Formula, Space group, System, Functional, Remark, Result, measured
IrRu, P-3m1, -, HSEsol, -, density of states within about 0.2 eV of the Fermi energy 0.752 states/eV per atom, -
Na2Sb2TeSe3, P1, -, PBEsol, doubtful, harmonic mean of the directional hole effective masses 0.245 m_e, -
Ni8Zr5Ti3, I4/mmm, -, PBEsol, -, average volume per atom 14.8 Å3/atom, -
Po, P3221, -, LDA, doubtful: it relaxed to a cell whose proportions differ from the given one's by over 8%, average volume per atom 35.9 Å3/atom, "Po (Pm-3m): volume 37.43 Å³/atom (283 K, diffraction)"
RbCoC4O4, I-4, -, PET-OMat-S (machine-learned potential), -, Hill shear modulus 6.65 GPa; Hill Young's modulus EH 14.25 GPa; single-crystal elastic constant C11 31.97 GPa; single-crystal elastic constant C12 -8.08 GPa; single-crystal elastic constant C13 3.24 GPa; single-crystal elastic constant C33 3.95 GPa, -
Hf3CdC2, P63/mmc, -, PET-MAD-S 1.6 (machine-learned potential), -, Hill shear modulus 76.66 GPa; Hill Young's modulus EH 194.7 GPa; single-crystal elastic constant C11 288.5 GPa; single-crystal elastic constant C12 74.41 GPa; single-crystal elastic constant C13 73.69 GPa; single-crystal elastic constant C33 250.4 GPa, -
Cu2AgSb, P4/mmm, -, PET-OMat-S (machine-learned potential), -, incompressibility 94 GPa, -
Na2PbBr4, C2/m, -, HSE06, -, avg. NN distance at the Na site (7 neighbors) 3.237 Å, -
Ti3O, R32, at 6 GPa, r2SCAN, -, unit-cell edge length a 5.079 Å; cell parameter along the c axis 28.31 Å; calculated density 5.029 g cm⁻³; average distance from each atom to its closest neighbor 2.051 Å; shortest O–neighbor distance in the first coordination shell 2.050 Å; distance from O to its farthest first-shell neighbor 2.055 Å, -
ZrPd2NiSi4, Pm, -, TPSS, -, density of states within about 0.2 eV of the Fermi energy 0.369 states/eV per atom, -
Sr2Pt3LiSb4, P-4m2, -, HISS+SOC, -, density of states within about 0.2 eV of the Fermi energy 0.310 states/eV per atom, -
RbAgC2, P42/mmc, -, SevenNet-0 (machine-learned potential), -, incompressibility 26 GPa, -
C4H4N2O3, P-1, under 1.5 GPa pressure, HSE06+D3, -, calculated Eg (direct) 3.797 eV, -
MnFe2PtNi4, P4/mmm, -, LDA, -, "M_orb for the most magnetic atomic species 0.015 μB; Poisson's ratio (Voigt–Reuss–Hill average) 0.286; polycrystalline longitudinal sound velocity 5.613 km s⁻¹; speed of sound (shear waves, polycrystal) 3.075 km s⁻¹; elastic Debye temperature θD 459.3 K", -
Co3Cu2Al, C2/m, -, SOGGA11, doubtful: it includes the strain energy of another functional's geometry, formation energy 0.04 eV atom⁻¹, -
HfTi2SnS8, P3m1, -, rVV10, -, average electron effective mass 1.09 m_e, -
BaAuSeF, P4/nmm, -, PBEsol, -, calculated density 8.475 g cm⁻³; average distance from each atom to its closest neighbor 2.680 Å; unit-cell edge length a 4.323 Å; cell parameter along the c axis 9.065 Å; avg. NN distance at the Au site (8 neighbors) 2.895 Å, -
CaRhO6Br, P312, -, MACE-MPA-0+D3(BJ) (machine-learned potential), -, formation energy -1.03 eV atom⁻¹, -
SrEu4Ag5, P4/mmm, on the lattice of SrCa4Ag5, PBEsol, -, spin polarization near EF 49.07 %; Hill shear modulus 20.12 GPa; Hill Young's modulus EH 53.28 GPa; single-crystal elastic constant C11 67.40 GPa; single-crystal elastic constant C12 42.82 GPa; single-crystal elastic constant C13 42.17 GPa, -
Sn3GeSi2, C2221, -, GFN1-xTB (tight binding), -, "polycrystalline longitudinal sound velocity 4.199 km s⁻¹; speed of sound (shear waves, polycrystal) 2.057 km s⁻¹; elastic Debye temperature θD 227.1 K", -
E-phase TiNiSi, -, -, WC, -, density of states within about 0.4 eV of the Fermi energy 0.540 states/eV per atom, -
Mg2SiSe4, P-3m1, -, PBEsol, -, single-crystal elastic constant C13 26.43 GPa; single-crystal elastic constant C33 118.6 GPa; single-crystal elastic constant C44 21.77 GPa; 50th-percentile optical transition energy 5.521 eV; Poisson's ratio (Voigt–Reuss–Hill average) 0.301; polycrystalline longitudinal sound velocity 4.290 km s⁻¹, -
PbSbF5, Cc, -, r²SCAN+rVV10, doubtful: it includes the strain energy of another functional's geometry, formation energy -2.59 eV atom⁻¹, -
ScNbCu4Ga2, P4/mmm, -, MACE-MPA-0 (machine-learned potential), -, incompressibility 102 GPa, -